DFT results

When PtAl (P213) is measured, the resistivity is 51 μΩ cm (cubic chiral B20 (FeSi type), single crystal, 300 K, electrical transport). B20 PtAl was studied in DFT (r2SCAN), where its ρ(300 K) equals 22.7 uOhm cm. AlSiTe (space group R-3m) (+4.5% shear strain between [1-100] and [0001]) was studied in rev-vdW-DF2, where its strain energy equals 2.511 meV/atom and its shear component of the stress tensor equals 0.688 GPa. Within DFT (PBEsol), NbB4 (space group C2/m) (remark: doubtful: it relaxed to a cell whose proportions differ from the given one's by over 8%) is found to have an average volume per atom of 9.0 Å³ per atom. Within hybrid DFT (HSE06), Li3NbO4 (space group I4/mmm) is found to have a computed band-gap energy of 2.69 eV. BaPbSe2 (space group R-3m) was studied in DFT (PBEsol), where its average volume per atom equals 31.8 Å³ per atom. TiSnSe4 (space group C2/m) ((100) plane strained biaxially by +2.4%) was studied in HSEsol+SOC, where its computed band-gap energy equals 0.00 eV. BaGa3Al (space group I4mm) was studied in DFT (r2SCAN), where its a equals 4.584 Å, its c-axis length equals 10.79 Å, its density equals 5.468 g/cc and its mean nearest-neighbour distance equals 2.816 Å. ordered AgFeTe0.5S1.5 (space group C2) was studied in DFT (PBEsol) (remark: not the ground state; doubtful), where its average volume per atom equals 18.8 Å³ per atom. ordered RbCd0.5Zn0.5P (space group P-6m2) was studied in BEEF-vdW, where its average volume per atom equals 30.0 Å³ per atom. ordered Sr0.5Ca0.5SnO3 (space group Imm2) was studied in hybrid DFT (HSE06), where its E_form equals -2.31 eV atom⁻¹. Within DFT (r2SCAN), VRh (space group Cmmm) (ε_biax = +4.5% in the (100) plane, all other strains zero) (remark: without LO-TO splitting) is found to have a highest-frequency Γ mode without LO–TO splitting of 296 cm⁻¹. Within DFT (r2SCAN), Ga7P4Sb3 (space group R3m) (remark: without LO-TO splitting) is found to have a highest-frequency Γ mode without LO–TO splitting of 364 cm⁻¹. TeO3 (space group R-3c) (-2% biaxial strain in the (0001) plane) was studied in DFT (r2SCAN), where its computed Eg^dir equals 2.022 eV. MnCoPtNi (space group Pmmm) (+1.5% biaxial strain in the (001) plane, other dimensions held) was studied in DFT (PBEsol) (remark: without LO-TO splitting), where its highest-frequency Γ mode without LO–TO splitting equals 250 cm⁻¹. Pb3SeTe2 (space group Immm) (ε_biax = +2% in the (001) plane, all other strains zero) was studied in DFT (PBEsol), where its strain energy equals 8.381 meV/atom and its ⟨σ∥⟩ (tension positive) equals 2.016 GPa. Hf2AgIn (space group P4/mmm) was studied in hybrid DFT (HSE06), where its bulk elastic modulus equals 109 GPa. Within PET-OMat-S (machine-learned potential), ordered LaP0.25As0.25Sb0.5 (space group P2/m) (under uniaxial strain of +0.5% in the [001] direction) is found to have an average volume per atom of 31.8 Å³ per atom. Within DFT (PBEsol), In3Ga3Sb2As2P2 (space group Cm) is found to have a polycrystalline shear modulus in the Voigt-Reuss-Hill approximation of 30.83 GPa, a Young's modulus E in the Hill approximation of 78.63 GPa, a highest Γ-point phonon frequency of the simulation cell of 334.6 cm⁻¹, a mixing energy relative to In3Ga3Sb2P4 and In3Ga3Sb2As4 in the Cm structure of -1.986 meV/atom, a Poisson's ratio (Hill) of 0.275 and a theoretical Vickers hardness (Hv, empirical model) of 4.655 GPa. Within DFT (r2SCAN), GaAl5N5P (space group R3) is found to have an effective mass of electrons of 0.27 m_0. Ni2Cu2Ge (space group P-3m1) (fixed Ni2Zn2Ge cell) was studied in DFT (r2SCAN), where its density of electronic states g(E) within roughly 0.2 eV on either side of the Fermi level equals 0.563 states/eV per atom, its Drude plasma energy ħω_p averaged over directions equals 5.952 eV, its ab-plane unscreened plasma frequency equals 6.145 eV, its intraband plasma energy for polarisation parallel to the c axis equals 5.547 eV, its mean ρ0 × λ over crystal directions equals 8.199 10⁻¹⁶ Ω m² and its ab-plane ρ × λ equals 7.834 10⁻¹⁶ Ω m². KAgTe (space group P-6m2) was studied in PET-OMAD-S (machine-learned potential), where its polycrystalline shear modulus in the Voigt-Reuss-Hill approximation equals 13.76 GPa, its Young's modulus E in the Hill approximation equals 35.08 GPa, its c11 equals 73.93 GPa, its c12 equals 34.28 GPa, its c13 equals 7.13 GPa and its c33 equals 27.90 GPa. Rb5CuO2Te (space group P4/mmm) was studied in DFT (PBEsol), where its softest optical mode frequency at q = 0 (negative if unstable) equals 44.79 cm⁻¹. Ni4LiSb (space group C2/m) was studied in PBEsol+DMFT, where its largest lasting magnetic moment of any d shell in the paramagnetic regime equals 0.147 μB, its largest equal-time local magnetic moment of any d shell equals 0.991 μB and its mass enhancement m*/m equals 1.676. MgPdAgIn (space group F-43m) was studied in MS-B86bl, where its computed band-gap energy equals 0.00 eV.